First-principles data

1. Ti2SnC MAX phase: HSE06+D3 shear modulus (isotropic average) 119 GPa, orientation-averaged Young's modulus 290 GPa, Poisson's ratio (polycrystalline average) 0.214, single-crystal elastic constant C11 321 GPa, single-crystal elastic constant C12 96.4 GPa, single-crystal elastic constant C13 89.6 GPa [measured: shear modulus = 83.9 GPa, Young's modulus = 207.4 GPa, Poisson's ratio = 0.24]
2. AsSeI (space group P21/c), on the r2SCAN+rVV10 structure: G0W0 from r²SCAN calculated direct band gap 2.34 eV
3. palmierite-type Sr3(PO4)2: rVV10 bulk modulus K 95 GPa [measured: bulk modulus = 89.5 GPa (powder, room-temperature synchrotron XRD in multianvil press to 20 GPa)]
4. eulytite (Bi4Si3O12): PBE0 static k value 14.5 [measured: static permittivity = 13.3 (ceramic, at 15 GHz, sintered tape)]